Computed values

With PBEsol+D3, we obtain for CdHg2Te3 (Cm) an energy of formation of -0.14 eV/atom. Calculations on PtPdSi2 (P21/m) (+1.2% uniaxial strain along [001]) with DFT (PBEsol) yield a volume of 14.8 Å³/atom. With BLYP, we obtain for Pd2Ir2GeSi (P-6m2) (remark: doubtful: it includes the strain energy of another functional's geometry) an energy of formation of 0.10 eV/atom. Calculations on FeTaP2I2 (P-6m2) (under biaxial strain of -0.8% in the (0001) plane) with PBE+D3(BJ) yield a net moment of 0.21 μB/atom. With GW (G0W0 from LDA), we obtain for SbNbO4 (Cmmm) a computed smallest direct gap of 0.931 eV. Experimentally, SbNbO4 (Pna21) has a band gap of 3.1 eV (powder). Calculations on R8 Ge (R-3) with DFT-LDA yield a volume of 20.5 Å³/atom. In experiments on Ge (Fd-3m), the volume is 22.64 Å³/atom (298 K, diffraction). Calculations on ThPt2 (Fd-3m) with r2SCAN meta-GGA yield a density of states within about 0.2 eV of the Fermi level of 0.767 states/eV per atom, a shear modulus (Hill average) of 71.97 GPa, a Young's modulus (Hill average) of 191.2 GPa, an elastic constant C11 of 262.6 GPa, an elastic constant C12 of 146.7 GPa and an elastic constant C44 of 83.14 GPa. With DFT (PBE), we obtain for ZnSnF6 (Pm) (-4.5% biaxial strain in the (100) plane, other dimensions held) a mean distance to the nearest neighbour of 1.937 Å, a shortest distance from Zn to its first shell of neighbours of 1.837 Å and a longest distance from Zn to its first shell of neighbours of 2.070 Å. With PBE0, we obtain for Sc2InAlN4 (I-4m2) (under biaxial strain of -0.8% in the (100) plane) a computed smallest direct gap of 3.494 eV. Calculations on SnSiO4 (C2221) with DFT (PBE) yield an energy of formation of -2.05 eV/atom. With DFT (PBE), we obtain for HfV2H4 (I4_1/a) (under biaxial strain of +2% in the (100) plane) a density of states within about 0.4 eV of the Fermi level of 0.501 states/eV per atom, an energy relative to the unstrained cell of 4.641 meV/atom and a mean in-plane stress, positive in tension of 4.615 GPa. Calculations on rutile MgF2 (under biaxial strain of -3.6% in the (001) plane) with DFT (PBEsol) yield a lattice constant a of 4.459 Å, a lattice constant c of 3.135 Å, a density of 3.320 g/cm³, a mean distance to the nearest neighbour of 1.921 Å, a shortest distance from Mg to its first shell of neighbours of 1.921 Å and a longest distance from Mg to its first shell of neighbours of 1.994 Å. Measurements on unstrained MgF2 (P42/mnm) find a density of 3.18 g/cm³ (Irtran 1). Measurements on unstrained MgF2 (tetragonal, P42/mnm) find a = 4.623, c = 3.052 Å (298 K). With r2SCAN meta-GGA, we obtain for ordered W0.75Mo0.25O3 (P4mm) a volume of 14.0 Å³/atom. With SevenNet-0 (machine-learned potential), we obtain for Ni2CuInBi (P3m1) a bulk modulus of 73 GPa. With PBE+D3(BJ), we obtain for BiSb3Te6 (Cm) (under biaxial strain of +3% in the (100) plane) a longest distance from Sb to its first shell of neighbours of 3.314 Å and a strain normal to the (100) plane of -3.178 %. Calculations on BaSrHf2O6 (P4/mmm) (P = 3 GPa) with DFT (PBE) yield a mean electron mass of 0.48 m_e. With HSE06@PBE, we obtain for ordered ZnSe0.5Te0.5 (R3m) (under biaxial strain of +1% in the (0001) plane) a computed smallest direct gap of 1.403 eV. Experimentally, unstrained ZnSe0.5Te0.5 (alloy, F-43m) has a band gap of 2.3 eV. With RPBE, we obtain for CrZrF6 (Fm-3m) a net moment of 0.50 μB/atom. Calculations on IrCo2 (C2/c) (under biaxial strain of -2.25% in the (001) plane) with DFT (PBEsol) yield a density of states within about 0.2 eV of the Fermi level of 1.462 states/eV per atom, a spin polarisation near the Fermi level of 7.80 % and a largest spin moment on one atom of 1.422 μB. Calculations on CSi2 (P-3m1) with revPBE yield a computed band gap of 0.00 eV. With r2SCAN meta-GGA, we obtain for K4MoCO6 (C2) a net moment of 0.17 μB/atom. Calculations on AlGa5P6 (Cm) (+2% biaxial strain in the (100) plane) with PET-OMAD-S (machine-learned potential) yield a volume of 20.8 Å³/atom. Calculations on γ′-Ni4N with DFT (PBE) yield an energy of formation of 0.09 eV/atom. Calculations on an isolated sheet of CaH2O2 with LDA+U yield a hole mass (harmonic mean over directions) of 1.243 m_e.